Nb₆FeSn₂ (P6̄2m) | PBEsol | mean atomic volume: 17.8 Å3/atom
WMoCo8Al2 (P3m1) | r²SCAN (remark: doubtful) | mean atomic volume: 12.1 Å3/atom
HfPo (Fm3̄m) | r²SCAN | mean atomic volume: 27.1 Å3/atom; vs experiment: HfPo (P63/mmc): volume 23.95 Å³/atom (diffraction)
PbCd₂STe₂ (Imm2) | PET-OMAD-S (machine-learned potential) | mean atomic volume: 34.2 Å3/atom
B6NP5 (Pmm2), -3% biaxial strain in the (001) plane | HSE06 | mean atomic volume: 10.0 Å3/atom
SrTlO₆I (P312), -2% [11̄00] uniaxial strain | r²SCAN | mean atomic volume: 15.3 Å3/atom
NiPd₄In (Cmmm), P = 1.5 GPa | PBEsol | mean atomic volume: 14.5 Å3/atom
Cd₆S₅Te (R3), -0.5% [11̄00] uniaxial strain | Stillinger-Weber (force field) | mean atomic volume: 26.1 Å3/atom
YPd (Pnma) | PET-OMat-S (machine-learned potential) | mean atomic volume: 22.5 Å3/atom
PuIr₂Si₂ (P4/nmm) | r²SCAN (remark: not the ground state) | mean atomic volume: 16.8 Å3/atom
Kr (Fm3̄m) | r2SCAN+D4 | mean atomic volume: 47.0 Å3/atom
Zr₂AuAl₃ (R3̄m) | MS2 | mean atomic volume: 17.5 Å3/atom
CrAu₅ (C2/m) | PBEsol | mean atomic volume: 16.8 Å3/atom
Mn₆PtAl (Pm3̄) | MACE-MPA-0 (machine-learned potential) | mean atomic volume: 12.6 Å3/atom
HfSn₃S₇Te (P3m1) | rev-vdW-DF2 | mean atomic volume: 23.9 Å3/atom
Ge3Si2C (Cm), at 6 GPa | r²SCAN | mean atomic volume: 16.7 Å3/atom
TaPtSi (Cmcm) | r²SCAN | mean atomic volume: 15.3 Å3/atom
TiSe₂ (R3m) | r2SCAN+D3(BJ) | mean atomic volume: 22.0 Å3/atom; vs experiment: TiSe2 (P-3m1): volume 21.60 Å³/atom (diffraction)
C₉H₅N (P1̄), +1.5% biaxial strain parallel to (001) | rVV10 | mean atomic volume: 11.1 Å3/atom; vs experiment: unstrained C9H5N (P-1): volume 11.28 Å³/atom (120 K, diffraction)
NiPd3Au3Al (Ama2) | EAM (force field) (remark: doubtful: it relaxed to a cell whose proportions differ from the given one's by over 8%) | mean atomic volume: 15.4 Å3/atom
Ni₂AuZn (P4/mmm), P = 5 GPa | PBEsol | mean atomic volume: 12.3 Å3/atom
Mg₅PdIn (P4/mmm) | MACE-MPA-0 (machine-learned potential) | mean atomic volume: 21.7 Å3/atom
Fe (R3̄m) | r²SCAN | mean atomic volume: 9.9 Å3/atom; vs experiment: Fe (Im-3m): volume 11.84 Å³/atom (diffraction)
cubic CsPbBr₃, -3% [001] uniaxial strain | PBEsol | mean atomic volume: 39.4 Å3/atom; vs experiment: unstrained CsPbBr3 (Pm-3m): volume 40.45 Å³/atom (diffraction)
CoPtPd₅ (R3m) | PBEsol | mean atomic volume: 14.1 Å3/atom
Sr₂Ag₂SeTeF₂ (P4mm) | SevenNet-0 (machine-learned potential) | mean atomic volume: 22.0 Å3/atom
GeBr4 (I-42m), at 3 GPa | r2SCAN+D3(BJ)-ATM | mean atomic volume: 28.2 Å3/atom; vs experiment: GeBr4 (P21/c) at ambient pressure: volume 34.68 Å³/atom (93 K, diffraction)
HfZrSnSe₆ (R3̄), R3̄ chemical order, 100% hetero-pairs | rev-vdW-DF2 | mean atomic volume: 25.6 Å3/atom
Ta₂Nb₇ (C2/m), P = 4 GPa | HSE06 | mean atomic volume: 17.5 Å3/atom
Pt2Ni3Al5 (C2/m), +1.5% biaxial strain in the (001) plane | HSE06 | mean atomic volume: 13.1 Å3/atom
Cd₃Be₂Te₅ (R3m) | PBEsol | mean atomic volume: 29.2 Å3/atom
C6Br6 (P21/c), +0.75% biaxial strain in the (100) plane | CHGNet 0.3.0+D3(BJ) (machine-learned potential) (remark: doubtful: it relaxed to a cell whose proportions differ from the given one's by over 8%) | mean atomic volume: 20.6 Å3/atom